Calculated properties

Calculations on ScGaTe2Se (P-3m1) with r²SCAN+rVV10 yield a formation energy of -1.03 eV per atom.

With r²SCAN+rVV10, we obtain for Ba2HgSn (Fm-3m) a shear modulus of 20 GPa and a Young's modulus of 49 GPa.

Calculations on BaMn3S4 (P2/c) with r2SCAN yield a density of 3.53 g/cm³, an energy above competing phases of 35 meV/atom and a cohesive energy of 4.37 eV/atom.

With r2SCAN, we obtain for LaPdBi (P6_3mc) an energy given off on taking up N2 of 0.87 eV per molecule and a mass that the first step takes up as N2 of 2.3 %.

Calculations on Mg2VSe4F (P-1) with r²SCAN+rVV10 yield a calculated band gap of 0.27 eV.

Calculations on Hf2ZrNi9 (R-3m) with r2SCAN yield a bulk modulus of 196 GPa.

With r²SCAN+rVV10, we obtain for Ag3As2 (P2/m) a formation energy of 0.02 eV per atom.

With r2SCAN, we obtain for ScZr3N5 (Cmcm) (no spin) a volume of 12.1 Å³ per atom.

With r2SCAN, we obtain for V11Mn8Al5 (P4/mmm) a bulk modulus of 108 GPa.

With r²SCAN+rVV10, we obtain for BCT-zinc oxide a bulk modulus of 140 GPa. Measurements on ZnO (hexagonal, P63mc) find a bulk modulus of 143 GPa (293 K, polycrystal average from single-crystal data).

With r2SCAN, we obtain for Sr8Co3MnGa4As4O12 (P-42m) a volume of 15.2 Å³ per atom.

With r²SCAN+rVV10, we obtain for a (001) slab of Bi2FeMoO7 (P4_1) a surface energy of 0.82 J/m².

With r2SCAN, we obtain for YMo2N3 (Cmmm) a magnetic moment of 0.00 μB per atom.

With HSE06, we obtain for MgZnBi (P-3m1) a calculated band gap of 0.00 eV.

Calculations on Fe2AlB2 (Cmmm) with PBEsol yield a calculated band gap of 0.00 eV. Experimentally, it has a band gap of 0 eV (metallic, no gap).

Calculations on BiTi2O6 (P-1) with r²SCAN+rVV10 yield a magnetic moment of 0.00 μB per atom.